First-principles data

r²SCAN run on trigonal Lu2AsTe [P3m1] finished: average volume per atom = 25.1 Å³/atom
LDA run on rhombohedral Bi3Se4 [R-3m], biaxial ε_∥ = -1%, (0001) plane finished: average volume per atom = 27.4 Å³/atom; vs measured: unstrained Bi3Se4 (R-3m): volume 29.67 Å³/atom (diffraction)
HISS run on tetragonal MoAu8 [I4/mmm], constrained to the MoIr8 lattice finished: N(E) within ~0.2 eV of E_F = 0.312 states/eV per atom, near-E_F spin polarization = -4.69 %, highest spin moment of any atom = 2.712 Bohr magnetons
PET-OMAD-S (machine-learned potential) run on hexagonal CaAuAs [P-62m] finished: θ_D from the mean sound velocity = 241.4 K
GGA-PBEsol run on trigonal SrMg2Sb2O8 [P-3] finished: bulk elastic modulus = 69 GPa
GGA-PBEsol run on SrCu4P3 [P4/mmm] finished: average volume per atom = 15.0 Å³/atom
GFN1-xTB (tight binding) run on Sn4Si3Ge [P3m1], +0.75% biaxial strain in the (0001) plane finished: strain energy = 1.107 meV atom⁻¹, mean in-plane normal stress in the tension-positive convention = 0.857 GPa
GGA-PBEsol run on orthorhombic MgZn5S6 [C222] finished: strong-absorption onset (α = 10 μm⁻¹) = 3.696 eV, R at 589 nm = 20.94 %, n(589 nm) = 2.687, extinction coefficient k at 589 nm = 0.002, n(193 nm) = 2.246, extinction coefficient k at 193 nm = 2.172
LAK run on orthorhombic ordered Mg0.25Cd0.25Zn0.5Te [Amm2] finished: directionally averaged hole effective mass (harmonic mean) = 0.285 m₀
rVV10 run on monoclinic C6H6IP [P21/m], ε_[010] = -2.4%, uniaxial finished: average volume per atom = 12.8 Å³/atom
PET-MAD-S 1.6 (machine-learned potential) run on SnZn4Se5 [I-4m2] (remark: without LO-TO splitting) finished: maximum zone-center phonon frequency (no LO-TO splitting) = 229 cm^-1
GGA-PBEsol run on orthorhombic ordered Mg0.2Hg0.8S0.8Se0.2 [Imm2] finished: lowest Γ-point phonon frequency excluding acoustic modes (imaginary reported as negative) = 17.29 cm^-1
r²SCAN run on Li5SbO5 [C2/m] finished: average volume per atom = 9.6 Å³/atom; vs measured: volume 9.64 Å³/atom (diffraction)
HSE06 run on tetragonal LuNiGa5 [P4/mmm] finished: average volume per atom = 16.9 Å³/atom
r²SCAN run on WCoNi6 [P4/mmm] finished: theoretical density = 11.05 g/cm^3, nearest-neighbor distance averaged over all atoms = 2.501 Å, a-axis lattice constant = 3.567 Å, length of lattice vector c = 7.026 Å, ⟨d_NN⟩ (Co site, 12-fold coordination) = 2.506 Å
DD-r2SCANH run on carbon dioxide-III [Cmce], 4 GPa finished: computed band gap E_g = 11.68 eV
LDA run on trigonal ordered ReS0.5Se1.5 [P3m1] (remark: doubtful: it relaxed to a cell whose proportions differ from the given one's by over 8%) finished: average volume per atom = 18.0 Å³/atom
PET-OMat-S (machine-learned potential) run on orthorhombic Sb2Al3PAs4 [Imm2] finished: average volume per atom = 26.9 Å³/atom
HSE06 run on rhombohedral ordered Mg0.5Zn0.5La2Ag [R-3m], ε = +1% along [0001], all other strain components zero finished: N(E) within ~0.2 eV of E_F = 0.930 states/eV per atom, strain energy = 0.695 meV atom⁻¹, uniaxial stress σ (positive in tension) = 0.762 GPa
PET-OMAD-S (machine-learned potential) run on orthorhombic Ti2BAs [Cmcm] finished: lowest Γ-point phonon frequency excluding acoustic modes (imaginary reported as negative) = 93.45 cm^-1
r²SCAN run on monoclinic C13H11Br2N2Sb [Cm], biaxial ε_∥ = +0.8%, (001) plane finished: a-axis lattice constant = 8.077 Å, b-axis lattice constant = 16.72 Å, length of lattice vector c = 5.700 Å, theoretical density = 2.074 g/cm^3, nearest-neighbor distance averaged over all atoms = 1.291 Å, minimum distance from Br to its nearest neighbors = 2.711 Å; vs measured: C13H11Br2N2Sb (Cm): a = 7.781, b = 16.546, c = 5.573 Å (single crystal, 120 K, single-crystal X-ray diffraction, on the paper's own axes)
PBEsol+DMFT run on Ir3RuO8 [Immm] finished: long-time d-shell moment in the paramagnet (maximum over sites) = 0.296 Bohr magnetons, largest unscreened (instantaneous) d-shell local moment = 1.426 Bohr magnetons, ratio of the quasiparticle effective mass to the band mass = 1.121
HSE06 run on monoclinic ordered Mg0.4Cd0.4Hg0.2Te [Cm], biaxial ε_∥ = -2%, (001) plane finished: computed band gap E_g = 1.74 eV
GGA-PBEsol run on monoclinic YAgSSe [P21], 2 GPa finished: computed minimum vertical band gap = 0.943 eV